Calculated properties

At the DFT-HSE06 level, a (100) slab of Al₂Ga₃As₂Sb₃ [I4̄m2] (6.3 Å thick film) (remark: doubtful: the cells may differ in a second way, such as a distortion that only some of them made, so their differences needn't come from the stated change) shows an ionisation energy of 5.11 eV.

At the DFT-HSE06 level, a (010) slab of cadmium sulfide (CdS) [Pmmn] (6.4 Å thick film) shows an EA of 3.84 eV. As measured, CdS (P63mc) has an electron affinity of 4.8 eV (single crystal, photoemission).

At the N12 level, a neutral vacant copper site (VCu) (next to 10 Cu and 2 Sn) in SnCu₇ [Fm3̄m] (simulation box of 32 atoms) shows an average DOS within approximately ±0.4 eV of the Fermi level of 0.286 states/eV per atom.

According to SG4, a neutral V-on-Pd antisite in VPt4Pd2 [C2/m] (28-atom cell, from the pure elements) (remark: doubtful: it includes the strain energy of another functional's geometry) has an E_form of -0.85 eV.

At the MACE-MPA-0 (machine-learned potential) level, NiCuRuW [Pmmm] shows a θD from the mean sound velocity of 388.9 K.

According to DFT-r2SCAN, Ag₆RbCsTe₃S [Cm] has an E_f of -0.45 eV per atom.

At the DFT-HSE06 level, gallium incorporated on the silicon sublattice (Ga_Si) in V₂Si₂O₇ [C2/m] (site fraction 1/6) shows a substitutional energy of 3.96 eV.

According to BLYP, the (111) surface of CrIr3 [Pm-3m] (6.5 Å film) (remark: doubtful) has a total magnetic moment per atom of 0.31 Bohr magnetons per atom.

According to DFT-PBEsol, copper diselenide (CuSe₂) [P6₃/mmc] has an E_f of -0.08 eV per atom. Experimentally, CuSe2 (Pnnm) has a formation enthalpy of -43.1 kJ/mol (at 298 K, by calorimetry).

According to DFT-HSE06, a (110) slab of HfSc₄Y [Amm2] (8.3 Å thick film) has a work function φ of 3.19 eV.

According to MS0, hafnium incorporated on the titanium sublattice (HfTi) (site 2 of 4) in NbTi₅C₃ [C2/m] (site fraction 1/20) has an average DOS within approximately ±0.4 eV of the Fermi level of 0.562 states/eV per atom.

According to DFT-r2SCAN, the (110) surface of CuAl5 [Pmmm] (4.5 Å film) has a specific surface energy of 0.92 J/m^2.

At the rVV10 level, a two-dimensional structure of MoWS₃Se [Cm] (number of layers: 3) shows a cleavage energy Ecl of 0.49 J/m^2.

According to DFT-PBEsol, neutral boron in an interstitial position (Bᵢ) in PtTi₂Si₂ [P4/mbm] (30-atom cell, chemical potentials of the pure elements) has an E_form of 0.83 eV.

At the DFT-r2SCAN level, a (101̄0) slab of rhombohedral barium bismuthate (7.1 Å thick film) shows an average nearest-neighbour interatomic distance of 2.179 angstrom, a vertical distance between the film's topmost and bottommost nuclei of 6.287 angstrom and a shortest nearest-neighbor distance of 2.014 angstrom.

At the DFT-HSE06 level, a (100) slab of GaZn₂NO₂ [Cmc2₁] (4.8 Å thick film) shows an ionisation energy of 6.10 eV.

At the mBEEF level, Bi substituting for Ga (site 1 of 2) in γ-GaSe [R3m] (1 in 14) (remark: doubtful: it includes the strain energy of another functional's geometry) shows a substitutional energy of 2.11 eV.

At the DFT-PBEsol level, AuLaSrGe [F4̄3m] shows a calculated bandgap energy of 0.00 eV.

At the SevenNet-0 (machine-learned potential) level, a neutral iron-on-platinum antisite (FePt) (next to 6 Fe and 6 Ni) in Ni₅Pt₃Fe₄ [Amm2] (24-atom cell, chemical potentials of the pure elements) shows an E_form of 0.15 eV.

At the DFT-r2SCAN level, aluminum incorporated on the zinc sublattice (AlZn) in Zn₂Pt₉Nb [P4/mmm] (site fraction 1/4) shows a substitutional energy of -1.40 eV.

At the DFT-PBEsol level, a (100) film of Ba2MgF6 (about 8 Å thick (on the ordered crystal's own axes), with Br for the outermost F) shows an ionisation energy of 6.56 eV.

At the r²SCAN+rVV10 level, a (100) slab of Si₂GeSn [P2/m] (13.3 Å film with H-terminated surfaces) shows an EA of 4.01 eV.

According to DFT-PBEsol, Hf substituting for Ti in MoSi2-type Ti2Pd [I4/mmm] (1 in 18) has an average DOS within approximately ±0.4 eV of the Fermi level of 0.759 states/eV per atom.

According to vdW-DF3-opt2, PdPt₅Te₁₂ [C2/m] has an average DOS within approximately ±0.4 eV of the Fermi level of 0.396 states/eV per atom.